DFT results

[PBE] InGa3Al2As2N4 in Cm: average volume per atom = 15.3 A^3/atom
[vdW-DF-C09] HfMoN₂ in P-6m2, (11-20) surface plane, 5.9 Å thick layer: electron work function = 3.75 eV
[revPBE] MoPt2-type VNi₂, (1 1 0) surface plane, 10.2 Å thick layer (remark: doubtful: it includes the strain energy of another functional's geometry): surface energy = 2.06 J/m²
[PBE] HgAg₃ in Pm-3m, (1 1 1) surface plane, 7.1 Å thick layer: DOS within ~0.2 eV of EF = 0.274 states/eV per atom
[r2SCAN] In₅GaS₆, germanium-for-indium substitution (site 2 of 3) in a sheet, on 1 of 15 sublattice sites (remark: doubtful): electron work function = 4.53 eV
[RPBE] WMo4 in I4/m, (110) surface, 4.9 Å film: electron work function = 3.27 eV
[PET-MAD-S 1.6 (machine-learned potential)] TiTaRu₂ in P4/mmm, (1 1 0) surface plane, 4.3 Å thick layer: surface energy = 2.39 J/m²
[PBE] LiYAlSi₂ in Imm2, neutral lithium monovacancy, 35 atoms/cell: average outward movement of the atoms coordinating the defect site = -0.006 Å, largest displacement magnitude among host-lattice atoms = 0.084 Å
[r2SCAN+rVV10] HfZrCl₈ in P2 (remark: doubtful): average electron effective mass = 6.29 m_e
[MEAM (force field)] MnFeNi in I4mm: shear modulus (VRH average) = 53.99 GPa, E_VRH = 145.7 GPa, elastic stiffness constant C11 = 264.0 GPa, elastic stiffness constant C12 = 83.80 GPa, elastic stiffness constant C13 = 136.6 GPa, elastic stiffness constant C33 = 211.1 GPa; vs experiment: MnFeNi (alloy, Fm-3m): shear modulus 76.1 GPa (293 K)
[PBE+D3] TlGaSeTe in P-3m1: DOS within ~0.2 eV of EF = 0.136 states/eV per atom
[PBE] KF, (001) slab, about 14 Å thick, with silver in place of the outermost potassium: ionization potential = 6.15 eV
[PET-OMAD-S+D3(BJ) (machine-learned potential)] InGa₃Se₄ in P2₁/m: minimum optical phonon frequency ω_min at the Γ point (imaginary modes negative) = 22.07 cm⁻¹
[PBEsol] WTa₂ in Fmmm: a = 3.216 Å, unit-cell parameter b = 4.615 Å, c lattice constant = 13.63 Å, D_calc = 17.91 g/cm3, average nearest-neighbor distance ⟨dNN⟩ = 2.751 Å, minimum interatomic distance = 2.751 Å
[AM05] Al3InSb4 in P-43m (remark: doubtful: it includes the strain energy of another functional's geometry): enthalpy of mixing ΔH_mix from the F-43m end members InSb and AlSb = 6.382 meV atom⁻¹
[PBEsol] ecandrewsite (ZnTiO₃): ΔEf = -2.48 eV/atom; vs experiment: formation enthalpy -309.1 kcal/mol, or -2.681 eV/atom (298 K)
[vdW-DF-cx] FePt, (110) slab, about 8 Å thick, with manganese in place of the outermost iron: electron work function = 4.64 eV
[WC] HfTi3N4 in Pm-3m (remark: doubtful: it includes the strain energy of another functional's geometry): enthalpy of mixing ΔH_mix from the Fm-3m end members TiN and HfN = 36.15 meV atom⁻¹
[PBEsol] LaGdY₁₀ in Cm: DOS within ~0.4 eV of EF = 1.688 states/eV per atom, spin polarisation near the Fermi level = -4.61 %, largest local magnetic moment (spin contribution) = 7.240 μB, enthalpy of mixing ΔH_mix from the Amm2 end members GdY₅ and LaY₅ = -0.919 meV atom⁻¹
[r2SCAN] SrZrPd₂Sb₂ in R3m, neutral zirconium-on-antimony antisite defect (3-fold site), relative to the pure elements, supercell of 24 atoms (remark: doubtful: it includes the strain energy of another functional's geometry): energy of formation = 4.08 eV
[optB88-vdW] TiSiGe in F222, (1 1 0) surface plane, 8.4 Å thick layer (remark: doubtful: it includes the strain energy of another functional's geometry): surface energy = 1.88 J/m²
[AM05] beta-BaZn₂P₂, (1 0 0) surface plane, 4.0 Å thick layer (remark: doubtful: it includes the strain energy of another functional's geometry): surface energy = 0.81 J/m²
[LDA] Cd₂HgSeTe₂ in P3m1, (11-20) surface plane, 4.5 Å thick layer (remark: doubtful: it includes the strain energy of another functional's geometry): surface energy = 0.34 J/m²
[WC] NiAs-type SnCu (remark: doubtful: it includes the strain energy of another functional's geometry): ΔEf = 0.04 eV/atom